Computed values

rVV10 run on 3C-SiC finished: K0 = 206 GPa [measured: bulk modulus = 210 GPa (cubic, polycrystal, 293 K)]
vdW-DF2 run on ZrSi2 (Cmcm) finished: K0 = 102 GPa
rev-vdW-DF2, Reuss's bound, as under hydrostatic pressure run on smithsonite (ZnCO3) (R-3c) finished: K0 = 119 GPa [measured: bulk modulus = 124 GPa]
PET-OMAD, Reuss's bound at 300 K, on a structure that the potential relaxed and DFT didn't run on strontium indium arsenide SrIn2As2 (P63/mmc) finished: K0 = 43 GPa
PBEsol run on rutile NiF2 (P42/mnm) finished: K0 = 125 GPa [measured: bulk modulus = 119.75 GPa (298 K, isothermal)]
r2SCAN+D3 run on half-Heusler BiPdLa finished: K0 = 80 GPa
PBEsol, Reuss's bound at 300 K, on the crystal relaxed again in that run on barium manganese fluoride BaMnF4 (Cmc21) finished: K0 = 52 GPa
revPBE run on rock-salt LaTe (Fm-3m) finished: K0 = 52 GPa [measured: bulk modulus = 60.6 GPa]
RPA run on C14 TiCr2 (P63/mmc), on the r2SCAN structure finished: K0 = 189 GPa [measured: bulk modulus = 159 GPa (C14)]
AM05 run on hausmannite (Mn3O4) finished: K0 = 125 GPa [measured: bulk modulus = 137 GPa (hausmannite, powder, isothermal, pressure derivative assumed 4, static compression)]
BLYP run on bütschliite K2CaC2O6 finished: K0 = 37 GPa [measured: bulk modulus = 48.8 GPa (single crystal, 298 K, single-crystal synchrotron XRD in helium to 6 GPa)]
BLYP run on scheelite-type GdLiF4 finished: K0 = 72 GPa [measured: bulk modulus = 76 GPa (Birch-Murnaghan fit)]
PET-OMat, Reuss's bound at 300 K, on a structure that the potential relaxed and DFT didn't run on rock-salt BaO (Fm-3m) finished: K0 = 60 GPa [measured: bulk modulus = 66.2 GPa (6-coordinated)]
r²SCAN run on sursassite (Mn2Al3Si3O14H3) finished: K0 = 144 GPa
r2SCAN+U run on CoFe2O4 (Imma) finished: K0 = 193 GPa [measured: CoFe2O4 (Fd-3m): bulk modulus = 185.7 GPa]
r2SCAN+D3 run on dolomite CaMg(CO3)2 (R-3) finished: K0 = 102 GPa [measured: bulk modulus = 94.9 GPa (dolomite, ordered, single crystal, ultrasonic)]